Simulation summary

Zn3SSe2 in Cc was studied in Stillinger-Weber (force field), where its volume equals 22 Å³ per atom. Ga₃Al₂NP₄ in C2, No. 5 was studied in GFN1-xTB (tight binding), where its volume equals 20 Å³ per atom. Within r2SCAN, Y3GeTe2 in P-3m1 is found to have a volume of 28 Å³ per atom. Al₂ScSi in I4̄m2, No. 119 was studied in r2SCAN, where its volume equals 16 Å³ per atom. Within TM, PbGeO₄ in Pnc2, No. 30 is found to have a volume of 12 Å³ per atom. Ga₄HgAs₄S in R3m, No. 160 was studied in HSE06, where its volume equals 23 Å³ per atom. Within r2SCAN, Ni₂PtRu₃ in Pmma, No. 51 is found to have a volume of 13 Å³ per atom. Zn₂HgCdTe₄ in I4̄, No. 82 was studied in PBEsol, where its volume equals 31 Å³ per atom. Al₁₂NiCu₃Nb₈ in R3̄m, No. 166 was studied in r2SCAN, where its volume equals 15 Å³ per atom. AlGa3PAs2Sb in P1 was studied in PBEsol, where its volume equals 23 Å³ per atom. Mg4Zn4Te3Se5 in P1 was studied in HSE06, where its volume equals 27 Å³ per atom. Within MACE-MPA-0+D3(BJ) (machine-learned potential), ZrCu₂S₃ in P2₁/m, No. 11 (remark: doubtful: this method may have relaxed the cell to another structure than the given one) is found to have a volume of 18 Å³ per atom. CuBaGe₃ in Fmm2, No. 42 was studied in MACE-MPA-0 (machine-learned potential), where its volume equals 22 Å³ per atom. Within PBEsol, Nb₂HfC₃ in P3̄m1, No. 164 is found to have a volume of 11 Å³ per atom. IrCsS₂ in P6₃/mmc, No. 194 was studied in PET-MAD-S 1.6 (machine-learned potential), where its volume equals 22 Å³ per atom. Within MACE-MPA-0 (machine-learned potential), Pt₃Mo in P6₃/mmc, No. 194 is found to have a volume of 15 Å³ per atom. Within PET-OMat-S (machine-learned potential), Al₂ScYN₄ in R3m, No. 160 is found to have a volume of 11 Å³ per atom. Ga₄InNAs₄ in Cm, No. 8 was studied in PBEsol, where its volume equals 21 Å³ per atom. ZnCo₂Sc₃ in P4/mmm, No. 123 was studied in r2SCAN, where its volume equals 16 Å³ per atom. Within vdW-DF3-opt1, Zr₃HfN in Pm3̄m, No. 221 is found to have a volume of 18 Å³ per atom. In₂AgTe₃I in Cm, No. 8 was studied in MACE-MPA-0 (machine-learned potential), where its volume equals 38 Å³ per atom. Within r2SCAN, TaLa₂N₃O in Immm, No. 71 is found to have a volume of 15 Å³ per atom. Within PET-OMAD-S (machine-learned potential), Zn₄CuHf in Cmmm, No. 65 is found to have a volume of 15 Å³ per atom. SrRh2As2 in P21/c was studied in PET-OMAD-S (machine-learned potential), where its volume equals 19 Å³ per atom. Within AM05, Au₃RbSe₂ in P3̄m1, No. 164 is found to have a volume of 30 Å³ per atom. When it is measured, the volume is 28.17 Å³/atom (diffraction). Within HISS, WMo₂La₃N₆ in C2/m, No. 12 is found to have a volume of 14 Å³ per atom. Within PBEsol, MoLi₃O₃F₃ in R3, No. 146 is found to have a volume of 10 Å³ per atom. V10Mn in C2/m was studied in PBEsol, where its volume equals 13 Å³ per atom. TaNi5 in P2/m was studied in HSE06, where its volume equals 11 Å³ per atom. Within MACE-MPA-0 (machine-learned potential), VTiS₃ in P2₁/m, No. 11 is found to have a volume of 17 Å³ per atom. CoNi2Sn4 in C2/m was studied in PBEsol, where its volume equals 17 Å³ per atom. Ag₂Ba₂AsSb in Amm2, No. 38 was studied in r2SCAN, where its volume equals 30 Å³ per atom.